Computed values

tetradymite (Bi₂Te₂S) [R3̄m, no. 166]
functional: rVV10
atomic volume: 32.8 Å³ per atom
measured: volume = 32.48 Å³/atom (diffraction)

SnRuBa₂O₆ [P4/mmm, no. 123]
functional: HSE06
calculated band gap E_g: 0.00 eV

Zn₂NiCoZr₂Sc₂ [I4mm, no. 107], at 4 gigapascals
functional: r²SCAN+SOC
atomic volume: 16.5 Å³ per atom

TiW₂SiC₄ [P3m1, no. 156], biaxial ε_∥ = +2%, (0001) plane
functional: BEEF-vdW
density of electronic states g(E) within roughly 0.2 eV on either side of the Fermi level: 0.504 states/eV per atom
strain energy: 8.745 meV per atom
average in-plane stress (tensile positive): 5.537 GPa

TaTiZn [P4/nmm, no. 129]
functional: AM05
density of electronic states g(E) within roughly 0.2 eV on either side of the Fermi level: 0.756 states/eV per atom

TiWGe₂ [P6̄m2, no. 187]
functional: r2SCAN
E_f: -0.09 eV/atom

ZnAgAu₂ [P4mm, no. 99]
functional: r²SCAN+SOC
density of electronic states g(E) within roughly 0.2 eV on either side of the Fermi level: 0.260 states/eV per atom
mean Fermi velocity ⟨v_F⟩: 11.56 10⁵ m/s

SnNbS₂Se₂ [P3̄m1, no. 164], biaxial ε_∥ = -1.2%, (0001) plane
functional: rVV10
atomic volume: 22.7 Å³ per atom

ordered ZrZnAl₁.₅In₀.₅ [Fmmm, no. 69]
functional: HSE06
K_0: 105 GPa

La₂Ag₂SiZn [P3m1, no. 156]
functional: PBEsol
K_0: 71 GPa

CuInSe2 [P-4m2]
functional: PBEsol
elastic tensor component C44: 31.11 GPa
polycrystalline Poisson's ratio ν (Hill average): 0.343
polycrystalline longitudinal sound velocity: 4.016 km/s
shear sound speed (polycrystalline): 1.966 km/s
elastic Debye temperature θ_D: 227.4 K
measured: CuInSe2 (I-42d): Poisson's ratio = 0.35 (polycrystal, 295 K, from pulse-echo speeds of sound), transverse speed of sound = 1.982 km/s (polycrystal, 295 K, ultrasonic pulse-echo), Debye temperature = 222 K; CuInSe2 (diamond-like, I-42d): longitudinal speed of sound = 3.77 km/s (literature experiment)

SrAg5 [P6/mmm], +3% biaxial strain in the (11-20) plane, other dimensions held
functional: r2SCAN
calculated band gap E_g: 0.00 eV